NaH (Fm-3m) by RPBE → volume per atom 14.9 Å^3/atom [observed: volume = 14.53 Å³/atom (diffraction)]
cubic double perovskite Ba<sub>2</sub>ZnWO<sub>6</sub> by r2SCAN+rVV10 → volume per atom 13.3 Å^3/atom [observed: volume = 13.37 Å³/atom (diffraction)]
PtAs<sub>2</sub> (No. 205) by DFT (PBE) → incompressibility 136 GPa [observed: bulk modulus = 224 GPa (cubic pyrite, powder, synchrotron X-ray diffraction in diamond anvil cell)]
GdIn3 (Pm-3m) by HSEsol → volume per atom 24.1 Å^3/atom
C15 NbCr<sub>2</sub> (No. 227) by revTPSS → net magnetization 0.00 μB per atom
smithsonite (ZnCO<sub>3</sub>) (No. 167) by revPBE → incompressibility 102 GPa [observed: bulk modulus = 124 GPa (compression equation of state)]
α-MnS (No. 225) by BEEF-vdW → spin magnetic moment of Mn 4.23 Bohr magnetons [observed: ordered moment = 5 μB (α, for Mn, 4.2 K)]
ScAlO3 perovskite (Pnma) by r2SCAN+D4 → volume per atom 9.2 Å^3/atom [observed: volume = 9.30 Å³/atom (293 K, diffraction)]
NaMnF3 (Pnma) by vdW-DF-cx → spin magnetic moment of Mn 4.14 Bohr magnetons
Tl3VS4 (I-43m) by optB86b-vdW → calculated smallest valence-to-conduction band separation at the same k-point 1.89 eV [observed: band gap = 1.76 eV (cubic, photoconductivity)]
Cs2Ag2TiS4 (P42/mcm), on the r2SCAN+rVV10 structure by G0W0@r2SCAN → calculated smallest valence-to-conduction band separation at the same k-point 3.29 eV
K<sub>2</sub>AgIn<sub>3</sub>Se<sub>6</sub> (No. 15) by optB88-vdW → lattice parameter along the a axis 11.790 Å, lattice parameter b 11.781 Å, length of lattice vector c 21.442 Å, β 98.29 degrees
Nd10OSe14 (I41/acd) by r2SCAN+D3 → lattice parameter along the a axis 15.640 Å, length of lattice vector c 20.681 Å [observed: a = 15.598, c = 20.629 Å (293 K, diffraction)]
trigonal Mg<sub>3</sub>Bi<sub>2</sub> by r2SCAN+D3 → volume per atom 27.3 Å^3/atom
LiCaAlF<sub>6</sub> (LiCAF) by B3LYP → shear modulus (isotropic average) 37.6 GPa, E (polycrystalline average) 95.5 GPa, isotropic Poisson ratio ν 0.270, single-crystal elastic constant C11 117 GPa, single-crystal elastic constant C12 41.6 GPa, single-crystal elastic constant C13 49.2 GPa [observed: Young's modulus = 96 GPa (trigonal, 300 K)]
B11 TiAg (No. 129) by HSE06 hybrid DFT → volume per atom 17.3 Å^3/atom [observed: TiAg (P4/mmm): volume = 17.17 Å³/atom (diffraction)]